{"compound": "Cu2BiCl", "space_group": "R3m", "method": "MACE-MPA-0 (machine-learned potential)", "remark": "without LO-TO splitting", "highest optical phonon frequency at Γ [cm^-1]": 230}
{"compound": "Ga₅P₃As₂", "space_group": "R3m, #160", "method": "GFN1-xTB (tight binding)", "remark": "without LO-TO splitting", "highest optical phonon frequency at Γ [cm^-1]": 335}
{"compound": "Mg₅ZnO₆", "space_group": "P2/m, #10", "system": "under +0.75% shear between [001] and [100]", "method": "PBE", "remark": "without LO-TO splitting", "highest optical phonon frequency at Γ [cm^-1]": 614}
{"compound": "MgZnSe₂", "space_group": "P3m1, #156", "method": "SevenNet-0 (machine-learned potential)", "remark": "without LO-TO splitting", "highest optical phonon frequency at Γ [cm^-1]": 266}
{"compound": "Ti₄Si₃Ge", "space_group": "P2/m, #10", "method": "PET-OMat-S (machine-learned potential)", "remark": "without LO-TO splitting", "highest optical phonon frequency at Γ [cm^-1]": 373}
{"compound": "wurtzite AlAs", "space_group": "P63mc", "system": "-2% biaxial strain in the (10-10) plane", "observed": "unstrained AlAs (zinc blende, F-43m): highest zone-centre phonon 363 cm⁻¹ (Raman)", "method": "PBEsol", "remark": "without LO-TO splitting", "highest optical phonon frequency at Γ [cm^-1]": 372}
{"compound": "Ta2MoC3", "space_group": "C2/m", "method": "PET-OMat-S (machine-learned potential)", "remark": "without LO-TO splitting", "highest optical phonon frequency at Γ [cm^-1]": 690}
{"compound": "AlNb₂Mo₃Co₇", "space_group": "R3m, #160", "method": "SevenNet-l3i5 (machine-learned potential)", "remark": "without LO-TO splitting", "highest optical phonon frequency at Γ [cm^-1]": 374}